| formula | symmetry | system | method | remark | bulk modulus [GPa] | experimental value |
|---|---|---|---|---|---|---|
| Sn2Ag | Fm-3m, #225 | - | GGA-PBEsol | - | 66 | - |
| Tl2FBr | P4/mmm | - | SevenNet-0 (machine-learned potential) | - | 20 | - |
| Al2NP | Pmc21, #26 | - | PET-MAD-S 1.6 (machine-learned potential) | - | 133 | - |
| hafnium zirconate | Cmmm, #65 | - | GGA-PBEsol | - | 220 | - |
| CuAu-I AlGaAs2 | - | - | optB88-vdW | - | 63 | - |
| FeTa2Sc | P4/mmm, #123 | - | SevenNet-l3i5 (machine-learned potential) | - | 144 | - |
| Mg2AsBr | R3m, #160 | - | GGA-PBE | - | 21 | - |
| BiSb5Te6 | P3m1 | - | PET-OMAD-S+D3(BJ) (machine-learned potential) | - | 50 | - |
| Al3PAs2 | P3m1, #156 | - | r2SCAN+D3(BJ) | - | 83 | - |
| Al2CuIr | P4/mmm, #123 | - | PET-OMat-S (machine-learned potential) | - | 159 | - |
| beta′-AgZn | - | - | GGA-PBEsol | - | 114 | - |
| 2H-SiGe | - | - | optB88-vdW | - | 72 | - |
| W3HfS8 | P-6m2 | - | GFN1-xTB (tight binding) | - | 58 | - |
| CaCNP | R3m, #160 | - | MACE-MPA-0 (machine-learned potential) | - | 42 | - |
| Al2Cu3Ag3 | Pm, #6 | - | PET-OMat-S (machine-learned potential) | - | 109 | - |
| caesium hexafluorotitanate | P-3m1, #164 | keeping the Tl2TiF6 lattice | PET-MAD-S 1.6 (machine-learned potential) | - | 58 | - |
| cubic BZO | - | - | MACE-MPA-0 (machine-learned potential) | - | 150 | - |
| zinc blende beryllium selenide | F-43m, #216 | - | PET-OMAD-S (machine-learned potential) | - | 76 | bulk modulus = 92.2 GPa |
| Pb2SbF | P4/mmm | - | SevenNet-0 (machine-learned potential) | - | 46 | - |
| CoAg | P-6m2, #187 | - | PET-OMat-S (machine-learned potential) | - | 125 | - |
| YScGaN3 | P3m1 | - | SevenNet-0+D3(BJ) (machine-learned potential) | - | 207 | - |
| Bi3SbTe6 | R-3m, #166 | - | PET-OMat-S+D3(BJ) (machine-learned potential) | - | 38 | - |
| AlBP2 | R3m, #160 | - | optB88-vdW | - | 101 | - |
| ScGa5N6 | Cm | - | GFN1-xTB (tight binding) | - | 103 | - |
| Mo4InS8 | F-43m | - | MACE-MPA-0 (machine-learned potential) | - | 95 | - |
| half-Heusler niobium iron antimonide | - | - | PET-OMat-S (machine-learned potential) | - | 145 | - |
| VNb2CN2 | P-3m1, #164 | - | SevenNet-0 (machine-learned potential) | - | 301 | - |
| MoIn2O6 | P42/mnm, #136 | - | r²SCAN | - | 190 | - |
| NbScAs2 | P-6m2, #187 | - | SevenNet-0+D3(BJ) (machine-learned potential) | - | 115 | - |
| Mn2PdAgAs2 | P-4m2, #115 | - | SevenNet-l3i5 (machine-learned potential) | not the ground state | 89 | - |
| Si5Ge3 | P-43m | - | r²SCAN | - | 88 | - |
| LiH | Fm-3m | - | GGA-PBE | - | 37 | bulk modulus = 32.4 GPa |